Calculated properties

With AM05, we obtain for Pb substituting for Ga in CdInGaSe4 [I-4] (1 in 5) (remark: doubtful: it includes the strain energy of another functional's geometry) a ΔE_sub of 1.45 eV.

With LAK, we obtain for Ge₂BiSbS₅ [R3m] a calculated gap between the highest occupied and lowest unoccupied levels of 0.112 eV.

With HSE06@PBE, we obtain for the (10-10) surface of wurtzite AlSb [P63mc] (11.3 Å film) an ionization energy of 5.15 eV. When AlSb (phase not stated) is measured, the ionisation energy is 5.22 eV (photothreshold).

With PBE+D3(BJ), we obtain for SnSSe [Cm] an average volume per atom of 24.1 Å^3/atom.

With PBEsol, we obtain for the (11-20) surface of CGeSi6 [P3m1] (9.2 Å film) a calculated direct gap Eg,dir of 0.600 eV.

Calculations on a neutral Mo interstitial in TiMoS2Se2 [P3m1] (24-atom cell) with rev-vdW-DF2 yield a mean density of states in a window of roughly ±0.4 eV centred on EF of 0.399 states/eV per atom.

Calculations on Cd4Hg2SeS5 [P3m1] with PET-OMat-S (machine-learned potential) yield a stiffness matrix element C44 of 14.50 GPa, an ω_max(Γ) of the simulation cell of 275.9 cm^-1, an E_mix (ref. Cd₂HgS₃ and Cd₂HgSe₃, both P3m1) of 8.265 meV per atom, a Poisson's ratio νH in the Hill approximation of 0.348, a longitudinal sound speed in the polycrystalline material of 3.593 km/s and a transverse wave speed cT in a polycrystalline solid of 1.735 km/s.

With PET-MAD-S 1.6 (machine-learned potential), we obtain for a neutral tungsten vacancy defect (site 3 of 3) in ordered W₀.₆Mo₀.₄N [Cm] (relative to the pure elements, supercell of 30 atoms) a formation enthalpy of -2.30 eV.

Calculations on the orthorhombic magnesium silicon nitride(100) surface [Pna2₁] (d_slab = 5.3 Å) with PBEsol yield a surface energy of 1.88 J m-2.

With PBEsol, we obtain for a (11-20) film of In2PSb (about 9 Å thick ({110} on the underlying cubic axes), with As for the outermost Sb) an ionization energy of 5.00 eV.

With r2SCAN, we obtain for fcc scandium a lattice constant a of 4.648 Å. When it is measured, a = 4.541 Å (diffraction).

Calculations on NiNb2S5 [Cmcm] with PBE yield a calculated bandgap of 0.00 eV.

Calculations on ordered In₀.₂₅Ga₀.₇₅P₀.₇₅As₀.₂₅ [P3m1] with PBEsol yield a lattice constant a of 3.947 Å and a length of lattice vector c of 13.04 Å.

With r2SCAN, we obtain for a (101) film of Ta2Si (about 10 Å thick, with Zr for the outermost Si) a mean density of states in a window of roughly ±0.2 eV centred on EF of 0.617 states/eV per atom.

With HSE06@PBE, we obtain for the (11-20) surface of ZnSiN2 [P3m1] (7.6 Å film) an ionization energy of 6.20 eV.

With PBE, we obtain for a neutral oxygen vacancy defect (3-fold site) in ordered Hf₀.₂₅Zr₀.₅Ti₀.₂₅O₂ [P4̄2m] (24-site supercell) a calculated widest band gap in the vicinity of the Fermi level of 2.648 eV and a calculated gap between the highest occupied and lowest unoccupied levels of 0.262 eV.

Calculations on the gamma-alane(100) surface (d_slab = 8.1 Å) with HSE06@PBE yield a calculated bandgap of 3.70 eV. Experiment gives bulk AlH3 (R-3c) an optical gap of 3.72 eV (powder, UV-vis diffuse reflectance absorption edge).

With PBE, we obtain for the W₄Ag(010) surface [Fmmm] (d_slab = 8.9 Å) a mean density of states in a window of roughly ±0.2 eV centred on EF of 0.790 states/eV per atom.

With PET-MAD-S 1.6+D3(BJ) (machine-learned potential), we obtain for Cd₄Zn₂Te₃S₃ [C2] an E_f of -0.69 eV/atom.

With PBE, we obtain for the (11-20) surface of Li2NbBiO6 [R-3] (10.5 Å film) an ionization energy of 7.13 eV.

With PBE0, we obtain for the Sc₂CSe(112̄0) surface [R3m] (d_slab = 9.5 Å) an ionization energy of 4.45 eV.

With PBE, we obtain for the 4H-silicon carbide(101̄0) surface (8.0-Å-thick slab passivated with hydrogen) a calculated bandgap of 2.75 eV. When bulk SiC (4H, P63mc) is measured, the band gap is 3.26 eV (indirect).

With PBEsol, we obtain for the Ca₄PSbO(100) surface [I4mm] (d_slab = 11.3 Å) a calculated bandgap of 0.00 eV.

With PBEsol, we obtain for neutral fluorine at an interstitial site in monoclinic sodium hydroxide [P2₁/m] (24-site supercell) a largest host-atom relaxation distance of 1.633 Å.